First-principles data

| formula | space group | functional | mean atomic volume [Å^3/atom] | observed |
|---|---|---|---|---|
| Cl3 In1 Mg1 | Pnma, no. 62 | r2SCAN+rVV10 | 24.2 | - |
| Bi1 Te1 Y1 | P4/nmm, no. 129 | optB86b-vdW | 29.5 | - |
| I1 N1 Sr2 | R-3m, no. 166 | HSE06+D3 | 25.5 | volume 26.69 Å³/atom (150 K, diffraction) |
| Br5 Cd2 Cs3 I2 | I4/mmm, no. 139 | r2SCAN+rVV10 | 37.5 | - |
| Ba2 O6 Sr1 U1 | R-3, no. 148 | r2SCAN+rVV10 | 17.2 | - |
| I | Cmcm, no. 63 | r2SCAN+rVV10 | 41.4 | I (Cmce): volume 42.63 Å³/atom (diffraction) |
| Ni1 O2 Sr1 | Cmcm, no. 63 | r2SCAN+U+rVV10 | 13.6 | volume 14.34 Å³/atom (diffraction) |
| Ca1 Mn2 Sb2 | P-3m1, no. 164 | r2SCAN+rVV10 | 26.0 | - |
| Ca4 Hf9 Li2 N14 | P-3m1, no. 164 | r²SCAN | 12.0 | - |
| Re3 Tc1 Th2 | P6_3/mmc, no. 194 | r²SCAN | 19.6 | - |
| Co3Cu2Be2Ga2 | I4/mmm | r²SCAN | 10.5 | - |
| K2BrCl5 | P21/c | r2SCAN+rVV10 | 28.4 | - |